Simulation summary

Formula; Symmetry; Case; Method; Remark; Result; measured
HgBe3S2Se2; Pmm2; -; PET-OMat-S (machine-learned potential); -; formation energy from the elements -0.67 eV/atom; -
NiGaSb; No. 166; -; HSE06; -; calculated band gap 0.00 eV; -
Tl2ThSnS4; No. 10; -; OFR2; -; average volume per atom 27.2 Å³ per atom; -
LaNiIn2Si; No. 44; -; HISS; -; average volume per atom 21.1 Å³ per atom; -
ordered Cd0.5Zn1.5GeO4; No. 166; -; PET-OMAD-S (machine-learned potential); -; K_0 171 GPa; -
monoclinic Ga2S3; Cc; at 4 GPa; HSE06; -; calculated direct band gap 3.141 eV; Ga2S3 (monoclinic, Cc) at ambient pressure: band gap 3.05 eV (single crystal, 300 K, thermoreflectance)
SrSc2TiO6; No. 164; at the lattice parameters of SrSc2HfO6; HSE06; -; calculated direct band gap 3.433 eV; -
NaInS2; No. 156; -; LDA; doubtful; hole conductivity effective mass (directional harmonic mean) 0.672 m_e; -
ordered Al0.25Ga0.75O; No. 5; -; PBEsol; -; average volume per atom 13.2 Å³ per atom; -
SrPd2P4; No. 139; -; HSE06; -; "single-crystal elastic constant C33 163.6 GPa; single-crystal elastic constant C44 31.45 GPa; Poisson's ratio ν_H in the Hill approximation 0.317; polycrystalline longitudinal elastic wave velocity v_l 5.434 km s⁻¹; isotropic aggregate V_S 2.813 km s⁻¹; Debye temperature from elastic wave velocities 349.5 K"; -
Cu3NbSeTe3; R3m; -; r2SCAN; -; formation energy from the elements -0.42 eV/atom; -
NbAs; I41md; -; PBEsol; -; highest phonon frequency at q = 0 for the cell used in the calculation 297.1 cm^-1; -
VRuCo2; No. 123; -; r2SCAN; -; "a-axis length 3.563 Å; unit-cell edge length c 3.631 Å; ρ 9.725 g/cm³; mean distance to the closest neighbouring atom 2.519 Å; average distance between Co and its 12 nearest neighbours 2.535 Å"; -
Sr2Ag2Se3; No. 12; -; SevenNet-0 (machine-learned potential); -; "Hill shear modulus 14.70 GPa; E_VRH 39.42 GPa; highest phonon frequency at q = 0 for the cell used in the calculation 153.8 cm^-1; Poisson's ratio ν_H in the Hill approximation 0.341; polycrystalline longitudinal elastic wave velocity v_l 3.279 km s⁻¹; isotropic aggregate V_S 1.612 km s⁻¹"; -
Na3Bi2SbTe6; No. 12; -; PBEsol; doubtful: it relaxed to a cell whose proportions differ from the given one's by over 8%; m_e* 0.13 m_e; -
Au2CuSi; No. 123; -; HSE06; -; calculated band gap 0.00 eV; -
GdOs2Si2; No. 139; -; HSE06; -; "electronic density of states near the Fermi level (within about 0.4 eV) 0.396 states/eV per atom; maximum local spin moment 7.061 μ_B"; -
CoAuSn2; No. 164; -; PBEsol; -; ρ(300 K) 10.6 micro-ohm cm; -
La3InS; No. 221; -; PBEsol; -; "electronic density of states near the Fermi level (within about 0.2 eV) 0.633 states/eV per atom; Hill shear modulus 28.38 GPa; E_VRH 72.97 GPa; single-crystal elastic constant C11 142.5 GPa; single-crystal elastic constant C12 13.82 GPa; single-crystal elastic constant C44 15.20 GPa"; -
FeIr7; No. 225; -; SevenNet-0 (machine-learned potential); not the ground state; K_0 357 GPa; -
K2TeI6; No. 225; -; r2SCAN; -; average volume per atom 44.5 Å³ per atom; -
Ca2MgTeO6; C2/m; -; MACE-MPA-0+D3(BJ) (machine-learned potential); -; formation energy from the elements -2.59 eV/atom; -
BaSe3; P-421m; at 1.5 GPa; ωB97X; -; calculated direct band gap 6.734 eV; BaSe3 (P-421m) at ambient pressure: smallest direct gap 1.7 eV (powder, optical absorption edge)
Ba3AlN3; No. 176; -; PBEsol; -; "wavenumber of the lowest-lying optical phonon at the Brillouin zone centre (negative if imaginary) 61.12 cm^-1; κ_l,avg (300 K) 2.397 W/m-K; basal-plane (⊥ c) lattice thermal conductivity at T = 300 K 1.803 W/m-K; c-axis lattice thermal conductivity at 300 K 3.585 W/m-K; κ_l,avg (300 K, no isotope scattering) 2.401 W/m-K"; -
HfZrTiTe5S; No. 1; -; LDA; doubtful: it includes the strain energy of another functional's geometry; mixing enthalpy with respect to P312 HfZrTiS6 and P312 HfZrTiTe6 11.74 meV atom⁻¹; -
Ta2ZnC; No. 160; -; PBEsol; -; average volume per atom 14.0 Å³ per atom; -
Sc2Co3Pt; No. 166; -; PBEsol; -; "single-crystal elastic constant C13 108.8 GPa; single-crystal elastic constant C33 250.3 GPa; single-crystal elastic constant C44 81.31 GPa; maximum local spin moment 1.079 μ_B; Poisson's ratio ν_H in the Hill approximation 0.311; polycrystalline longitudinal elastic wave velocity v_l 5.387 km s⁻¹"; -
TiRhCuSn; No. 216; -; r2SCAN; -; formation energy from the elements -0.48 eV/atom; -
FePd2Pt; No. 69; -; r2SCAN; -; average volume per atom 14.5 Å³ per atom; -
TiSTe; No. 166; -; rev-vdW-DF2; doubtful: it includes the strain energy of another functional's geometry; formation energy from the elements -1.10 eV/atom; -
W2N; No. 58; at the lattice parameters of Nb2N; HSE06; -; electronic density of states near the Fermi level (within about 0.2 eV) 0.420 states/eV per atom; -
PdNiSi; P4/nmm; -; PET-OMat-S (machine-learned potential); -; wavenumber of the lowest-lying optical phonon at the Brillouin zone centre (negative if imaginary) 118.5 cm^-1; -